compound & symmetry & method & result & lab value \\
\hline
PrIO5 & C2/c & r2SCAN meta-GGA & mean atomic volume 14.9 Å3/atom & - \\
rhombohedral CdMgO$_{2}$ & R$\bar{3}$m & DD-RSH-CAM with spin-orbit coupling & theoretical DD-RSH-CAM direct–fundamental gap difference E$_{g}$,dir − E$_{g}$ 0.51 eV & - \\
tetragonal Pt$_{8}$Ti & I4/mmm & r²SCAN+rVV10, for its lowest face & E$_{surf}$ 2.26 J m-2; electron work function 5.48 eV & - \\
hexagonal SSn$_{3}$Zr$_{5}$(0001) slab & P6$_{3}$/mcm & the study of adsorption in HSE06+D4 (starting from r²SCAN's structures) & adsorption energy ΔE_H calculated with HSE06+D4 -0.99 eV & - \\
monoclinic Pt$_{2}$SnSr$_{2}$ & C2/c & r2SCAN meta-GGA & density ρ 9.07 g/cm^3; decomposition energy ΔE$_{d}$ (compound minus competing phases) -22 meV per atom; atomisation energy per atom 4.58 eV per atom; total DOS at the Fermi energy 0.52 per eV per atom & - \\
rhombohedral AsCdInS(01$\bar{1}$8) slab & R3m & r2SCAN meta-GGA & surface energy 0.51 J m-2 & - \\
GeSe3 & P21/m & optB86b-vdW & density ρ 5.22 g/cm^3; decomposition energy ΔE$_{d}$ (compound minus competing phases) 84 meV per atom; total DOS at the Fermi energy 0.04 per eV per atom & Ge0.25Se0.75 (alloy, amorphous): density 4.35 g/cm³ \\
orthorhombic AlN$_{2}$Y(320) slab & Pna2$_{1}$ & r2SCAN meta-GGA & surface energy 1.59 J m-2 & - \\
Cu2ZnSiS4 & Pc & a search for surface states (r²SCAN) & theoretical in-gap extent of unoccupied surface states below the bulk CBM 0.00 eV; theoretical extension of filled surface states into the gap from the valence band edge 0.11 eV; theoretical part of the energy gap E$_{g}$ taken up by surface states 0.11 eV & - \\
orthorhombic GdS$_{3}$Sc & Pnma & HSE06 hybrid DFT & theoretical min. direct gap 2.90 eV; theoretical SOC-corrected band gap 2.77 eV & band gap 2.1 eV (optical band gap) \\
Mg2ZnO3 & P-3m1 & r2SCAN meta-GGA & r2SCAN electronic dielectric constant 3.46 & - \\
hexagonal Al$_{2}$CaP$_{2}$ & P6$_{3}$/mmc & the study of doping limits (r²SCAN, against HSE06's band edges) & upper limit of the Fermi level under n-type doping, measured down from the CBM -0.128 eV; p-type doping limit above the VBM -0.73 eV & - \\